First-principles data

HSE run on CsAgPdF4 (space group I-4m2) finished: computed band gap = 3.1 eV
GGA-PBE run on L12 MnNi3 (space group Pm-3m) finished: net moment = 1.2 μB per atom [expt.: saturation moment per atom = 1.1 μB (Cu3Au type, 0 K, ordered)]
DD-r2SCANH with spin-orbit coupling run on CsLiS (space group P213) finished: computed band gap = 5.1 eV
HSE run on Cu2Ti3O7 (space group C2/m) finished: computed band gap = 2.2 eV
r2SCAN+rVV10 run on NaHoF4 (space group P3) finished: energy of formation = -4.1 eV per atom [expt.: NaHoF4 (alloy, P-6): formation enthalpy = -2308 kJ/mol (298 K, oxide melt solution calorimetry)]
r²SCAN run on CaB2C2 (space group P4/mbm) finished: volume = 11 Å³ per atom
r²SCAN run on Mn5Ni2Zn2Al (space group C2/m) finished: volume = 13 Å³ per atom
r2SCAN+U run on Mn3Fe3W2O12 (space group P1) finished: largest atomic moment = 4.15 μB, magnetisation = 0.57 T, lead of parallel spins over the best other order = -28 meV per magnetic atom
r²SCAN run on BeSiO3 (space group Cc), no spin finished: volume = 12 Å³ per atom
r²SCAN run on NbW2Os (space group P42/mmc) finished: volume = 16 Å³ per atom
the RPA on formation and cohesion (on PBEsol's orbitals) run on YPtSn (space group P-62m) (remark: from white Sn) finished: formation energy by the RPA = -1.21 eV per atom
r²SCAN run on LiBeN (space group P21/c) finished: density = 1.97 g/cm³, cohesive energy = 4.39 eV/atom
HSEsol run on I-Cu2WSe4 finished: energy of formation = -0.4 eV per atom
r²SCAN run on Rh14B5 (space group Cm) finished: volume = 12 Å³ per atom
r2SCAN+U run on KFeGeO4 (space group Cc) finished: energy of formation = -1.9 eV per atom
r²SCAN run on BaPdB2O5 (space group C2) finished: volume = 14 Å³ per atom
r²SCAN run on Sc9Ir4Ge (space group P63/mmc) finished: computed band gap = 0.0 eV
GGA-PBE run on Li2BaMg2Ge2 (space group R-3m) finished: density = 3.55 g/cm³, energy above competing phases = -9 meV/atom, cohesive energy = 2.67 eV/atom, states at Fermi level = 0.12 per eV per atom
r2SCAN+rVV10 run on Tl2HfO3 (space group Cmcm) finished: energy of formation = -2.1 eV per atom
r²SCAN run on MnAuAl (space group I4mm) finished: volume = 16 Å³ per atom
r²SCAN run on CaLuCuS3 (space group Cmcm) finished: electronic permittivity by r2SCAN = 6.45
r²SCAN run on FeO(OH) (space group P1) finished: volume = 9 Å³ per atom [expt.: FeO(OH) (Cmc21): volume = 9.31 Å³/atom (diffraction)]
r²SCAN run on Tl2O3 (space group Pmma) finished: computed band gap = 0.0 eV [expt.: Tl2O3 (avicennite, Ia-3): band gap = 1.6 eV]
r²SCAN run on Ni2PtZn5 (space group I4/mmm) finished: net moment = 0.0 μB per atom